Computed values

* 4H-ZnS (space group No. 186), V_Zn[0] (site 2 of 2), periodic cell with 32 atoms: GGA-PBEsol (remark: doubtful: the moment doesn't fit the electron count, so bands are partly filled on this k-mesh) theoretical widest gap in the density of states around E_F 2.072 eV, theoretical highest occupied to lowest unoccupied eigenvalue gap 0.000 eV; vs measured: undoped ZnS (4H, P63mc): band gap 3.85 eV
* CaCsH3 (space group No. 166), V_Ca[0], (111) biaxial strain ε = -1% (indexed on the ordered crystal's axes), 45 atoms per cell: LDA theoretical widest gap in the density of states around E_F 2.528 eV, theoretical highest occupied to lowest unoccupied eigenvalue gap 0.000 eV
* Si5C3 (space group No. 215), C_i[0], periodic cell with 32 atoms: HSE theoretical widest gap in the density of states around E_F 0.937 eV, theoretical highest occupied to lowest unoccupied eigenvalue gap 0.937 eV, net spin magnetic moment per cell 2 μ_B, largest local spin magnetic moment μ_spin 0.366 μ_B
* Y2GeI2 (space group No. 166), I_i[0], periodic cell with 35 atoms: r2SCAN+D3(BJ) theoretical widest gap in the density of states around E_F 0.200 eV, theoretical highest occupied to lowest unoccupied eigenvalue gap 0.000 eV
* half-Heusler BiMgLi, Li_Mg[0], periodic cell with 24 atoms: HSE theoretical widest gap in the density of states around E_F 1.052 eV, theoretical highest occupied to lowest unoccupied eigenvalue gap 0.000 eV; vs measured: undoped BiMgLi (antifluorite type, F-43m): band gap 0.4 eV
* Ge2Sc2SeTe4 (space group Cm), Sn substituting for Sc (next to 2 Se and 4 Te), 1 in 8: r²SCAN theoretical widest gap in the density of states around E_F 0.747 eV, theoretical highest occupied to lowest unoccupied eigenvalue gap 0.000 eV
* tetragonal InAgS2: GGA-PBEsol theoretical widest gap in the density of states around E_F 0.269 eV, theoretical highest occupied to lowest unoccupied eigenvalue gap 0.269 eV; vs measured: band gap 1.9 eV (chalcopyrite)
* SiC (space group No. 36), at a (10-10) biaxial strain of -1%: PBE+D3 theoretical widest gap in the density of states around E_F 2.368 eV, theoretical highest occupied to lowest unoccupied eigenvalue gap 2.368 eV; vs measured: unstrained SiC (4H, P63mc): band gap 3.27 eV
* SnGe2SeTe2 (space group No. 156): HSE theoretical widest gap in the density of states around E_F 0.491 eV, theoretical highest occupied to lowest unoccupied eigenvalue gap 0.491 eV
* zinc-blende SnC (space group F-43m), Bi substituting for Sn, 1 in 16: mBJ theoretical widest gap in the density of states around E_F 0.757 eV, theoretical highest occupied to lowest unoccupied eigenvalue gap 0.000 eV
* rock-salt PbS: LDA theoretical widest gap in the density of states around E_F 0.260 eV, theoretical highest occupied to lowest unoccupied eigenvalue gap 0.260 eV; vs measured: band gap 0.4 eV (bulk)
* HfSn3O8 (space group Pmmm), neutral O vacancy (site 2 of 4), 24-atom cell: HSEsol theoretical widest gap in the density of states around E_F 1.613 eV, theoretical highest occupied to lowest unoccupied eigenvalue gap 1.613 eV
* ordered MgS0.875Se0.125 (space group No. 156): GGA-PBEsol theoretical widest gap in the density of states around E_F 2.675 eV, theoretical highest occupied to lowest unoccupied eigenvalue gap 2.675 eV
* BiSbSeTe2, sheet: HSE06@PBE theoretical widest gap in the density of states around E_F 1.121 eV, theoretical highest occupied to lowest unoccupied eigenvalue gap 1.121 eV
* ZnCu2GeTe4 (space group No. 121): PBE+D3(BJ) theoretical widest gap in the density of states around E_F 0.218 eV, theoretical highest occupied to lowest unoccupied eigenvalue gap 0.000 eV
* ordered Ge1.5Si1.5N4 (space group No. 44): PBEsol0 theoretical widest gap in the density of states around E_F 4.120 eV, theoretical highest occupied to lowest unoccupied eigenvalue gap 4.120 eV
* Ti2SrBaO6 (space group No. 160): WC theoretical widest gap in the density of states around E_F 2.396 eV, theoretical highest occupied to lowest unoccupied eigenvalue gap 2.396 eV; vs measured: Ba0.5Sr0.5TiO3 (alloy, Pm-3m): optical gap 3.2 eV (film, spin-coated at 8000 rpm on Si(100), annealed 850 C, reflectance Tauc plot)
* tetragonal CdCu2GeSe4, V_Se[0], periodic cell with 32 atoms: HSE theoretical widest gap in the density of states around E_F 1.052 eV, theoretical highest occupied to lowest unoccupied eigenvalue gap 1.052 eV; vs measured: undoped CdCu2GeSe4 (tetragonal stannite, I-42m): band gap 1.2 eV (single crystal, 300 K, optical absorption)
* Zn2CdTe3 (space group No. 156), Zn_Cd[0], periodic cell with 24 atoms: HSE theoretical widest gap in the density of states around E_F 1.733 eV, theoretical highest occupied to lowest unoccupied eigenvalue gap 1.733 eV
* WMoTe4 (space group P-3m1): HSE theoretical widest gap in the density of states around E_F 1.161 eV, theoretical highest occupied to lowest unoccupied eigenvalue gap 1.161 eV
* cubic perovskite CdCsF3 (space group No. 221), Al_Cd, 25% Al doping: GGA-PBE theoretical widest gap in the density of states around E_F 3.032 eV, theoretical highest occupied to lowest unoccupied eigenvalue gap 0.000 eV
* SiO2 (space group No. 182), V_O[0] (site 1 of 2), periodic cell with 36 atoms: HSE06@PBE theoretical widest gap in the density of states around E_F 6.702 eV, theoretical highest occupied to lowest unoccupied eigenvalue gap 6.702 eV; vs measured: undoped SiO2 (amorphous): band gap 8.9 eV (approximate)
* PdPt3S4 (space group Fmmm), neutral S vacancy, 24-atom cell: HSE06@PBE theoretical widest gap in the density of states around E_F 1.132 eV, theoretical highest occupied to lowest unoccupied eigenvalue gap 1.132 eV
* ordered Mg0.25Zn0.75O (space group No. 6), Ni_Zn (site 2 of 6), 1 of 12 replaced: PBE0 (remark: doubtful: the step to a band edge, which was taken from another method's bands, may not hold here) theoretical widest gap in the density of states around E_F 2.478 eV, theoretical highest occupied to lowest unoccupied eigenvalue gap 2.478 eV; vs measured: Mg0.25Zn0.75O (alloy, wurtzite, P63mc): band gap 3.8 eV (film, 300 K, optical absorption)
* HfGeO4 (space group No. 88): GGA-PBE theoretical widest gap in the density of states around E_F 4.286 eV, theoretical highest occupied to lowest unoccupied eigenvalue gap 4.286 eV
* ordered Hf0.5Zr0.5O2 (space group No. 115), V_Hf[0], periodic cell with 24 atoms: r²SCAN theoretical widest gap in the density of states around E_F 2.821 eV, theoretical highest occupied to lowest unoccupied eigenvalue gap 0.864 eV
* ordered Ge0.375Si0.625 (space group No. 35), Ga_Si (site 2 of 3), 5% Ga doping: LDA theoretical widest gap in the density of states around E_F 0.297 eV, theoretical highest occupied to lowest unoccupied eigenvalue gap 0.000 eV
* Si3CO8 (space group No. 5), Al_Si (site 2 of 2), 1 of 12 replaced: PBE+D3(BJ) theoretical widest gap in the density of states around E_F 5.769 eV, theoretical highest occupied to lowest unoccupied eigenvalue gap 0.000 eV
* In2GaAlO6 (space group P-6m2), S substituting for O (next to 1 Al), 1 in 24: HSE06@PBE theoretical widest gap in the density of states around E_F 3.013 eV, theoretical highest occupied to lowest unoccupied eigenvalue gap 3.013 eV
* ordered Al0.5Ga0.5N (space group No. 156), Sc_Al (site 3 of 3), 1 of 12 replaced: optB88-vdW theoretical widest gap in the density of states around E_F 2.853 eV, theoretical highest occupied to lowest unoccupied eigenvalue gap 2.853 eV
* SnCs2I6 double perovskite, Bi_Sn, 1 of 4 replaced: GGA-PBEsol theoretical widest gap in the density of states around E_F 1.338 eV, theoretical highest occupied to lowest unoccupied eigenvalue gap 0.000 eV
* TiZrBa2O6 (space group No. 225), Cl_O, 1 of 24 replaced: GGA-PBEsol theoretical widest gap in the density of states around E_F 2.303 eV, theoretical highest occupied to lowest unoccupied eigenvalue gap 0.000 eV; vs measured: undoped TiZrBa2O6 (alloy, Pm-3m): band gap 3.3 eV (diffuse reflectance)